Calculated properties

Crystal & Symmetry & Case & Functional & Remark & Result & measured \\
\hline
SnSb2Se2Te2 & - & free-standing 2D crystal & GGA-PBE & doubtful & ionization energy 5.1 eV & - \\
ordered InTe0.5Se0.5 & P3m1 & - & HSE06@PBE & - & theoretical energy band gap 0.7 eV & - \\
MgCdZn4O6 & Pmm2 & neutral O vacancy (next to 1 Cd and 3 Zn), 24-atom cell, from the pure elements & MACE-MPA-0 (machine-learned potential) & - & defect formation energy 3.8 eV & - \\
HfTiGeSi3(100) surface & C2 & 4.3 Å film & r2SCAN+D3(BJ)-ATM & - & WF 4.1 eV & - \\
PbSnSSe(11-20) surface & R3m & 8.4 Å film & HSE06 & - & theoretical direct band gap 1.574 eV & - \\
NbWGeSi3 & Amm2 & (010) surface, 9.2 Å film & GGA-PBEsol & - & theoretical energy band gap 0.0 eV & - \\
FeCoNi(100) surface & Imm2 & 6.2 Å film & GGA-PBE & - & DOS near E_F (about ±0.2 eV) 1.173 states/eV per atom; DOS spin polarization near E_F -72.01 %; maximum local spin moment 2.929 μB & - \\
2H-WS2 & P6_3/mmc & free-standing 2D crystal, 2 layers & BLYP & - & ionization energy 5.1 eV & WS2 (R3m): ionisation energy = 5.74 eV (film, 1 layer) \\
VOCl & Pmmn & sheet, 1 layer & LDA & - & DOS near E_F (about ±0.2 eV) 0.854 states/eV per atom; DOS spin polarization near E_F 100 %; maximum local spin moment 2.102 μB & - \\
Y2PCl3 & P4/mmm & neutral P interstitial, 24-atom cell, from the pure elements & r²SCAN & - & defect formation energy 2.9 eV & - \\
ordered NbAs0.5P0.5(010) surface & Pc & 14.5 Å film & GGA-PBEsol & - & ionization energy 4.0 eV & - \\
BiSb(010) surface & P2_1/m & 4.5 Å film & PET-MAD-S 1.6 (machine-learned potential) & - & surface energy 0.3 J m-2 & - \\
Sn4As3(10-11) surface & R-3m & 7.0 Å film & PBE+D3(BJ) & - & WF 4.3 eV & - \\
Pt4SiGe3 & Pm & - & GGA-PBEsol & - & E_form -0.6 eV/atom & - \\
CuO & P4_2/mmc & - & GGA-PBEsol & - & V/N 11 Å³ per atom & CuO (C2/c): volume = 10.13 Å³/atom (diffraction) \\
WRe & Cmmm & - & GGA-PBE & - & DOS near E_F (about ±0.4 eV) 0.816 states/eV per atom & - \\